Computed values

DFT (PBEsol) gives Sn₉Si₇ (space group Cmm2) (-1.6% biaxial strain parallel to (001)) a volume of 27.2 Å³/atom. PET-OMat-S (machine-learned potential) predicts that Fe₄Co₂PtNi (space group C2/m) (+2% biaxial strain parallel to (001)) has an energy relative to the unstrained cell of 9.213 meV/atom and a mean in-plane stress, positive in tension of 5.808 GPa. DFT (PBEsol) gives TaVC₂ (space group P6̄m2) a density of 9.021 g/cm³, a mean distance to the nearest neighbour of 2.068 Å, a lattice constant a of 3.581 Å, a lattice constant c of 4.240 Å and a mean distance from the V site to its 5 nearest neighbours of 2.089 Å. MACE-MPA-0 (machine-learned potential) gives a sheet of HfSTe (-1% in-plane biaxial strain) (remark: without LO-TO splitting) a highest zone-center phonon of 272 cm-1. MACE-MPA-0 (machine-learned potential) gives GeSi11 (space group Pmm2) a bulk modulus of 85 GPa. PBE+U predicts that RbIn2CrF10 (space group Pmma) has a formation energy of -2.94 eV/atom. DFT (PBE) gives SrGa2P2 (space group P63/mmc) a density of 4.191 g/cm³, a mean distance to the nearest neighbour of 2.590 Å, a lattice constant a of 3.942 Å, a lattice constant c of 17.02 Å and a mean distance from the Sr site to its 6 nearest neighbours of 3.063 Å. PBE+D4 gives 3C-SiC (space group F-43m) (-1.5% biaxial strain in the (110) plane) an energy relative to the unstrained cell of 8.327 meV/atom and a mean in-plane stress, positive in tension of -8.892 GPa. GW (G0W0 from PBEsol) predicts that magnesium oxide (space group P4₂/mnm) (+2% strain along the [001] axis, no transverse cell relaxation) has a computed smallest direct gap of 5.520 eV. In the lab, unstrained MgO (rock-salt, Fm-3m) shows a band gap of 8.0 eV (approximate value). PET-OMat-S (machine-learned potential) gives Ga₂AlP₃ (space group Imm2) a volume of 20.9 Å³/atom. LAK predicts that NbSiC₂ (space group P3m1) (-1% biaxial strain parallel to (0001)) has a density of states within about 0.2 eV of the Fermi level of 0.333 states/eV per atom. DFT (PBEsol) predicts that Al₃As₂P (space group P3m1) has a formation energy of -0.47 eV/atom. WC gives Mn₃Ga (space group Pm3̄n) a magnetic moment of 0.29 μB/atom. When Mn3Ga (D0_22, I4/mmm) is measured, the saturation moment per atom is 0.1 μB. hybrid DFT (HSE06) gives Sn₃SiGe₄ (space group P3m1) (remark: doubtful: the step to a band edge, which was taken from another method's bands, may not hold here) a computed smallest direct gap of 0.487 eV. DFT (r2SCAN) predicts that Fe₃SO₆ (space group R3) (at 5 GPa) has a computed band gap of 0.00 eV. DFT (PBEsol) predicts that a sheet of CrTaSe₄ (uniaxial ε = -0.8% along the shortest lattice translation) has a lattice constant a of 3.418 Å, a lattice constant b of 5.864 Å, a mean distance to the nearest neighbour of 2.495 Å, a height between the outermost atoms of 3.227 Å, a shortest distance from Ta to its first shell of neighbours of 2.553 Å and a longest distance from Ta to its first shell of neighbours of 2.572 Å. GW (G0W0 from PBE) predicts that Ga2AlN3 (space group Immm) (-3% uniaxial strain along [100]) has a computed band gap of 2.34 eV. In the lab, Ga2AlN3 (alloy, P63mc) shows a band gap of 4.09 eV (film, photoluminescence peak). DFT (PBE) gives Li₂TaNbO₆ (space group R3̄) (biaxially strained by -4.5% in the (112̄0) plane, cell otherwise fixed) a mean distance to the nearest neighbour of 1.901 Å, a shortest distance from Ta to its first shell of neighbours of 1.953 Å and a longest distance from Ta to its first shell of neighbours of 1.977 Å. DFT (PBEsol) gives MgCdZn₂S₄ (space group P3m1) a computed band gap of 1.61 eV. GW (G0W0 from PBE) gives CdHgBr₄ (space group P4̄m2) (biaxially strained by +1.5% in the (001) plane, cell otherwise fixed) a computed smallest direct gap of 3.189 eV. DFT (PBE) predicts that ScInN₂ (space group C2/m) (remark: doubtful) has an electron effective mass of 0.43 m_e. DFT (PBEsol) predicts that MgZn₂Te₃ (space group Cm) (+3% uniaxial deformation along [100]) has a lowest optical phonon at the zone centre (negative if imaginary) of 37.74 cm⁻¹. MACE-MPA-0 (machine-learned potential) predicts that TiSiC₂ (space group P3m1) (-2% uniaxial deformation along [0001]) has an energy relative to the unstrained cell of 3.517 meV/atom and a uniaxial stress, positive in tension of -4.641 GPa. DFT (LDA) gives Sc₂InGaO₆ (space group P3̄m1) a volume of 11.7 Å³/atom. DFT (PBE) gives Zr₃Ti₃In₂C₂ (space group P4̄m2) a computed band gap of 0.00 eV. hybrid DFT (HSE06) predicts that a sheet of BiSbSe3 (-2% biaxial strain in its plane) has a computed smallest direct gap of 1.528 eV. DFT (PBE) gives AlInN₂ (space group P3m1) (remark: without LO-TO splitting) a highest zone-center phonon of 691 cm-1. GW (G0W0 from PBE) predicts that ScAlB₂N₄ (space group Pm) has a computed band gap of 3.29 eV. DFT (LDA) gives HfTiV2O8 (space group Imm2) (+1.6% biaxial strain in the (001) plane, other dimensions held) a mean distance to the nearest neighbour of 1.886 Å and a longest distance from V to its first shell of neighbours of 2.000 Å. DFT (PBE) gives ZrTi3N4 (space group C2/m) (+0.75% uniaxial strain along [001]) a volume of 10.3 Å³/atom. DFT (LDA) gives In₂MnFeO₆ (space group P6̄m2) a largest spin moment on one atom of 4.072 μB. DFT (r2SCAN) gives Pb₃CdSn₂Se₆ (space group Cmmm) (using the Pb₃CdSn₂S₆ cell parameters) a mean distance to the nearest neighbour of 2.845 Å and a mean distance from the Se site to its 6 nearest neighbours of 2.927 Å.